Calculated properties

| Formula | Space group | System | Theory | Remark | Theoretical largest E_g near the Fermi energy [eV] | Theoretical E_gap (HOMO-LUMO) [eV] | experimental value |
|---|---|---|---|---|---|---|---|
| Ge3Si | Imm2, No. 44 | - | SCAN | - | 0.297 | 0.297 | - |
| indium scandium gallium oxide (In2ScGaO6) | R3, No. 146 | neutral point defect Ga_{i}, 40 atoms/cell | DFT (r2SCAN) | - | 1.852 | 0.000 | - |
| Sb2Te3 | - | sheet | hybrid DFT (HSE06) | - | 1.076 | 1.076 | - |
| Sb4SSe2Te3 | - | atomically thin sheet | hybrid DFT (HSE06) | - | 1.033 | 1.033 | - |
| CaGaGeH | P3m1 | Zn substituting for Ga, 1 in 9 | DFT (PBEsol) | - | 0.393 | 0.000 | - |
| tantalum pentoxide | Cmmm, No. 65 | - | LAK | - | 2.928 | 2.928 | Ta2O5 (phase not stated): band gap 3.9 eV |
| SnGeSSe | Pm, No. 6 | neutral point defect V_{S} (next to 3 Sn), 32 atoms/cell | DFT-LDA | - | 0.255 | 0.255 | - |
| Mg3SbBi | P3m1, No. 156 | biaxially strained by -0.8% in the (0001) plane | hybrid DFT (HSE06) | - | 0.690 | 0.690 | - |
| SnSiO4 | Cmmm, No. 65 | - | DFT-LDA | - | 2.397 | 2.397 | - |
| Cd5Zn5S2Te8 | P1 | - | r2SCAN+rVV10 | - | 0.707 | 0.707 | - |
| magnesium zirconium titanium oxide (Mg4ZrTiO8) | C2/m, No. 12 | neutral point defect O_{i}, 28 atoms/cell | PBE0 | - | 5.257 | 5.257 | - |
| Ti2Pt2GeSi | R3m | neutral Ge-on-Ti antisite (site 1 of 2), 24-atom cell | DFT (PBEsol) | - | 0.346 | 0.346 | - |
| InAl2P2As | P3m1 | - | PBE0 | - | 2.780 | 2.780 | - |
| W2S3Se | P3m1 | - | GFN1-xTB (tight binding) | doubtful: it relaxed to a cell whose proportions differ from the given one's by over 8% | 1.574 | 1.574 | - |
| gallium aluminum oxide (GaAlO3) | R3c, No. 161 | point defect Ge_{Ga}, substitution level 1/8 | DFT (PBEsol) | - | 2.933 | 0.000 | GaAlO3 (alloy, R-3c): band gap 6.45 eV (film, XPS energy-loss onset) |
| strontium magnesium nitride (SrMg2N2) | P-3m1, No. 164 | - | PBEsol0 | - | 3.451 | 3.451 | - |